First-principles data

r²SCAN gives BaCrRuH6 in Cc a maximum local magnetic moment of 2.76 μB, a magnetization of 0.00 T and a magnetic energy difference ΔE = E_other − EFM (lowest-energy other order) of -36 meV per magnetic atom.
r²SCAN+U predicts that VPdSiO5 in Cmme, No. 67 has a ΔHf of -2.14 eV atom⁻¹.
r²SCAN+rVV10 predicts that Ba3GeSe in Cmcm has a volumetric mass density of 4.67 g/cm³, a cohesive energy (E_coh) of 3.93 eV atom⁻¹ and a density of states at the Fermi level of 0.051 per eV per atom.
r²SCAN predicts that Li3Zn2PN4 in I-42m has a ΔHf of -0.48 eV atom⁻¹.
r²SCAN gives Sc3Os3Cu2Be in Imma a net magnetic moment μ of 0.00 μB/atom.
r²SCAN predicts that laffittite (HgAgAsS3) has a volume of 22.7 Å³/atom. When HgAgAsS3 (Cc) is measured, the volume is 21.86 Å³/atom (diffraction).
RPBE gives Hg4SeS3 in Pm, No. 6 (compare: mixture) a V0 (RPBE) of 48.49 Å³/atom and a RPBE formation energy of -0.073 eV atom⁻¹.
r²SCAN+U gives Ga3Fe5Co4O16 in Pm, No. 6 a ΔHf of -1.71 eV atom⁻¹.
r²SCAN+U gives MnKO2 in C2/m, No. 12 a net magnetic moment μ of 0.00 μB/atom.
r²SCAN+U+rVV10 gives Mn3W2Br12 in P2/m a volume of 27.9 Å³/atom.
r²SCAN predicts that NaSnP in P63mc has a net magnetic moment μ of 0.00 μB/atom.
HSE06 predicts that bismuthyl fluoride (BiOF) in Cccm, No. 66 has a calculated minimum direct band gap of 4.49 eV and a volumetric mass density of 3.71 g/cm³. Experiment gives BiOF (E0_1 type, P4/nmm) a density of 9.1 g/cm³. Experiment gives BiOF (matlockite (PbFCl) type, P4/nmm) a band gap of 3.6 eV.
r²SCAN+rVV10 predicts that ThBa2P2S in P6_3/mmc, No. 194 has a net magnetic moment μ of 0.00 μB/atom.
r²SCAN gives IrEuSb in Pnma, No. 62 a calculated bandgap of 0.00 eV.
r²SCAN gives BeMn3V3Ge2 in P-62m, No. 189 a bulk modulus K of 105 GPa.
r²SCAN+rVV10 predicts that MgMn3Te4 in Fdd2 has a volume of 24.7 Å³/atom.